Simulation summary

trigonal tellurium by PET-MAD-S 1.6 (machine-learned potential) (remark: doubtful: it relaxed to a cell whose proportions differ from the given one's by over 8%) → atomic volume 37 Å^3/atom; vs measured: volume = 33.77 Å³/atom (diffraction)